First-principles data

Calculations on SiSe2 (space group P-3m1) with r2SCAN+D3(BJ) yield a volume per atom of 21.5 A^3/atom. Experiment gives SiSe2 (Ibam) a volume of 28.25 Å³/atom (diffraction).
Calculations on Au4Ag2Cd3 (space group C2/m) (-2.4% biaxial strain in the (010) plane) with MACE-MPA-0 (machine-learned potential) yield a volume per atom of 19.4 A^3/atom.
With r²SCAN, we obtain for MoCo2IrSi5 (space group Cm) a volume per atom of 14.0 A^3/atom.
With HSE06, we obtain for CsBaAs (space group P-62m) a volume per atom of 39.9 A^3/atom.
Calculations on PbBeS2 (space group R-3m) (at 1.5 GPa) with r²SCAN yield a volume per atom of 18.4 A^3/atom.
With GGA-PBEsol, we obtain for MoCu3 (space group Pmmn) a volume per atom of 12.4 A^3/atom.
With rVV10, we obtain for Lu2Br5 (space group P21/m) (-1.5% uniaxial strain along [010]) a volume per atom of 28.5 A^3/atom.
Calculations on BeSe (space group P-3m1) with LDA yield a volume per atom of 17.5 A^3/atom.
Calculations on Mg2GeSe4 (space group Fd-3m) (+0.75% biaxial strain in the (001) plane) with mBEEF yield a volume per atom of 23.3 A^3/atom.
Calculations on Zn3Lu4Ga (space group P4/mmm) with PET-OMAD-S (machine-learned potential) yield a volume per atom of 20.2 A^3/atom.
Calculations on RuCuZn2 (space group P4/mmm) with GGA-PBEsol yield a volume per atom of 12.8 A^3/atom.
Calculations on SnZn4Se5 (space group I4/mmm) (at 5 GPa) with PET-MAD-S 1.6 (machine-learned potential) yield a volume per atom of 19.3 A^3/atom.